Simulation summary

compound & symmetry & system & experimental value & method & remark & result \\
\hline
Cu2GaSSe2 & No. 9 & - & - & hybrid DFT (HSE06) & - & energy of formation -0.47 eV per atom \\
TiVC2 & R-3m & - & - & DFT (PBEsol) & - & shear modulus 218 GPa; Young's modulus 525 GPa \\
La(HCO2)3 & R3m & (10-11) surface & - & DFT (r2SCAN) & - & surface energy 0.40 J/m² \\
ZnZr4N3 & P63/mmc & - & - & DFT (r2SCAN) & - & energy of the cheapest swap of two unlike atoms 2.62 eV \\
F8Rb2Zn3(02-21) & No. 166 & - & - & r2SCAN+rVV10 & perhaps lowered by a distortion & surface energy 0.45 J/m² \\
BaHgSe2 & No. 26 & - & band gap 1.56 eV (optical diffuse reflectance spectroscopy) & DFT (r2SCAN) & - & calculated least direct gap 1.23 eV \\
CGa3N3Si(120) & No. 31 & - & - & the study of adsorption in HSE06 (starting from r2SCAN+rVV10's structures) & - & adsorption energy of O by HSE06 0.15 eV; adsorption energy of S by HSE06 -1.12 eV; adsorption energy of O less that of S by HSE06 1.264 eV \\
TlSmW2O8 & C2/m & - & - & hybrid DFT (HSE06) & 4f levels left out & calculated least direct gap 3.80 eV \\